Simulation summary

crystal & space group & functional & volume [Å³ per atom] & experiment \\
\hline
AuTlP & C2/m & r2SCAN+rVV10 & 23.2 & - \\
CmRu$_2$Si$_2$ & I4/mmm & r²SCAN & 16.9 & - \\
Sr2NiNbO6 & I4/mmm & r²SCAN & 12.2 & - \\
rubidium tungstate & C2/m & PBE & 21.6 & volume = 20.38 Å³/atom (diffraction) \\